Simulation summary

crystal & symmetry & case & functional & remark & result & experiment \\
\hline
ZnHfS3 & R-3c & - & RS-DDH & - & calculated band gap 1.85 eV & - \\
hexagonal ScAgSn & P-6m2 & - & DFT (PBEsol) & - & formation energy -0.49 eV per atom & - \\
KBe4As3 & P4/mmm & - & DFT (PBEsol) & - & lowest optical phonon at the zone centre (negative if imaginary) 74.28 cm⁻¹ & - \\
L12 FePt3 & - & +0.8% biaxial strain parallel to (001) & r2SCAN meta-GGA & not the ground state & volume 14.8 Å³ per atom & unstrained FePt3 (Pm-3m): volume 14.42 Å³/atom (diffraction) \\
Ta2Pd3Ru3Si4 & I4/mmm & - & DFT (PBEsol) & - & density of states within about 0.4 eV of the Fermi level 0.646 states/eV per atom; shear modulus (Hill average) 61.34 GPa; Young's modulus (Hill average) 169.3 GPa; highest zone-centre vibration of the computed cell 336.6 cm⁻¹; energy of mixing from TaRu3Si2 and TaPd3Si2 in the P4/mmm structure 42.19 meV/atom; Poisson's ratio (Hill average) 0.380 & - \\
rhombohedral Sb2ScAlO6 & R3m & - & r2SCAN meta-GGA & without LO-TO splitting & highest zone-center phonon 760 cm⁻¹ & - \\
CdSn2I6 & C2/m & - & DFT-LDA & - & calculated band gap 1.27 eV & - \\
cubic Sn6SiO8 & F-43m & - & MACE-MPA-0 (machine-learned potential) & - & shear modulus (Hill average) 11.03 GPa; Young's modulus (Hill average) 28.86 GPa; elastic constant C11 32.33 GPa; elastic constant C12 21.58 GPa; elastic constant C44 17.76 GPa; Poisson's ratio (Hill average) 0.309 & - \\
tetragonal TaRuNiAl & P4mm & - & r2SCAN meta-GGA & - & density of states within about 0.2 eV of the Fermi level 0.781 states/eV per atom; mean Fermi velocity 3.608 10⁵ m/s & - \\
monoclinic Zr3Se2SH3Cl3 & Cm & - & r2SCAN+D3(BJ) & - & mean distance from S to its 6 nearest neighbours 2.598 Å; mean distance from Se to its 6 nearest neighbours 2.706 Å & - \\
wolframite-type nickel molybdate & - & +2% biaxial strain parallel to (010) & HSE12s & not the ground state & calculated band gap 3.83 eV & unstrained NiMoO4 (P2/c): band gap 1.7 eV (polycrystal, 295 K, optical reflectance edge) \\
monoclinic Fr4SeS5 & Cm & - & DFT (PBEsol) & - & calculated smallest direct gap 1.217 eV & - \\